Calculated properties

1. NbTa (#65): DFT-PBEsol volume 18 Å³ per atom
2. ScIn₃N₄ (#123), neutral In on the Sc site, under -3% of biaxial strain in the (001) plane, 32-atom cell, from the pure elements: DFT-PBEsol ΔEf 4.0 eV
3. SbSI (#62): HSE06@PBE theoretical largest gap near EF 2.275 eV, theoretical gap between the highest occupied and lowest unoccupied levels 2.275 eV; vs lab value: band gap = 1.89 eV (paraelectric orthorhombic Pnma, single crystal, 300 K, optical absorption spectroscopy)
4. BaCl₂ (#62), neutral Ba-site vacancy, 24-atom cell, Cl-rich: PBE+D3 (remark: doubtful: it includes the strain energy of another functional's geometry) ΔEf 0.7 eV
5. MgZn₃O₄ (#25), N substitutional on O (next to 2 Mg and 2 Zn), 25% N: WC (remark: doubtful: the moment doesn't fit the electron count, so bands are partly filled on this k-mesh) theoretical largest gap near EF 0.554 eV, theoretical gap between the highest occupied and lowest unoccupied levels 0.000 eV; vs lab value: MgZn3O4 (alloy, P63mc): band gap = 3.83 eV (film, optical absorption)
6. CsI3 (Pnma): DFT-PBEsol E_form -1.1 eV per atom; vs lab value: formation enthalpy = -361.9 kJ/mol (298.15 K, National Bureau of Standards evaluation of measurements)
7. Zn₃CdTe₄ (#221): PBE+D3(BJ) theoretical band gap 0.0 eV
8. Sc₃CoC₄ (#71), (1 0 0) slab, 5.1 Å film: DFT (LDA) vacuum work function 4.0 eV
9. ScVSi₂ (#31), (1 0 0) slab, 7.2 Å film: optB88-vdW vacuum work function 4.1 eV
10. Ni₂AsBi (#187): PET-OMat-S (machine-learned potential) lowest ω_opt(Γ) (< 0 if imaginary) 111.9 1/cm
11. CGeSi₄ (#44), (0 1 0) slab, 3.6 Å film: DFT-PBEsol surface energy 1.0 J m-2
12. LiRhB₂ (#187), P substitutional on B, 1 in 12: rSCAN (remark: doubtful: it includes the strain energy of another functional's geometry) ΔE_sub 1.0 eV
13. CdSiN₂ (#160), (112̄0) slab, 4.8 Å film: MACE-MPA-0+D3(BJ) (machine-learned potential) surface energy 1.1 J m-2
14. 1T-CrTe₂ (#164): r2SCAN+rVV10 mean density of states in a window of roughly ±0.2 eV centred on EF 0.420 states/eV per atom, avg. Fermi velocity vF 6.395 10⁵ m/s, spin polarization ratio near the Fermi energy 32.02 %, largest local magnetic moment (spin contribution) 3.065 Bohr magnetons
15. Ge2SiN4 (P21/m), (010) surface, 6.1 Å film: DFT-PBE theoretical Eg (direct) 1.309 eV
16. SnSi₅C₆ (#156): GFN1-xTB (tight binding) polycrystalline shear modulus in the Voigt-Reuss-Hill approximation 123.8 GPa, Hill Young's modulus EH 308.1 GPa, single-crystal elastic constant C11 396.1 GPa, single-crystal elastic constant C12 127.3 GPa
17. Fe2CoNi2 (I4/mmm): DFT (r2SCAN) mean density of states in a window of roughly ±0.2 eV centred on EF 0.772 states/eV per atom, spin polarization ratio near the Fermi energy -64.00 %, largest local magnetic moment (spin contribution) 2.838 Bohr magnetons
18. anti-rutile Ti₂N, (1 0 0) slab, 7.4 Å film: DFT-PBE surface energy 2.7 J m-2
19. Mg₆SnAs (#38), neutral Mg-site vacancy (next to 2 As and 10 Mg), 32-atom cell, from the pure elements: DFT (LDA) ΔEf 0.2 eV
20. face-centered cubic Rh, neutral B interstitial defect, 27-atom cell, from the pure elements: MACE-MPA-0 (machine-learned potential) ΔEf -0.2 eV
21. MoSeTe (#164), 2D sheet, 1 layer: rSCAN (remark: doubtful) electron affinity χ 3.6 eV
22. CuPt-ordered InGaP₂, (112̄0) slab, 4.0 Å film: CHGNet 0.3.0 (machine-learned potential) surface energy 0.3 J m-2
23. ScNb2VB4 (Amm2), Cr substituting for V, 1 in 4: DFT-PBE mean density of states in a window of roughly ±0.4 eV centred on EF 0.455 states/eV per atom
24. CsKAgInCl6 (F-43m): DFT (LDA) volume 27 Å³ per atom
25. α-W, substitutional Fe, 1 in 32: DFT-PBEsol ΔE_sub 0.8 eV
26. Sb₄Se₃SI₄ (#6): DFT (LDA) (remark: doubtful: it includes the strain energy of another functional's geometry) mixing energy relative to SbSeI and SbSI in the Pnma structure 2.182 meV per atom
27. SiGe₅N₈ (#6), neutral Ge-site vacancy (site 4 of 5), 28-atom cell, from the pure elements: AM05 (remark: doubtful: it includes the strain energy of another functional's geometry) ΔEf 9.5 eV
28. wurtzite InSb (P63mc), (10-10) surface, 12.0 Å film: PW91 theoretical Eg (direct) 0.641 eV; vs lab value: bulk InSb (sphalerite, F-43m): band gap = 0.18 eV (at Γ)
29. FePt₂Ni (#123): rSCAN mean density of states in a window of roughly ±0.4 eV centred on EF 0.906 states/eV per atom, spin polarization ratio near the Fermi energy -61.45 %, largest local magnetic moment (spin contribution) 3.247 Bohr magnetons
30. B2 AlFe, (1 1 0) slab, 6.0 Å film: DFT-PBEsol surface energy 2.3 J m-2
31. Fe (#225), (0 0 1) slab, 3.4 Å film: DFT (r2SCAN) (remark: doubtful) mean density of states in a window of roughly ±0.2 eV centred on EF 2.258 states/eV per atom
32. L12 Pt₃Cd, Pb substitutional on Cd, 1 in 8: DFT (LDA) mean density of states in a window of roughly ±0.4 eV centred on EF 0.816 states/eV per atom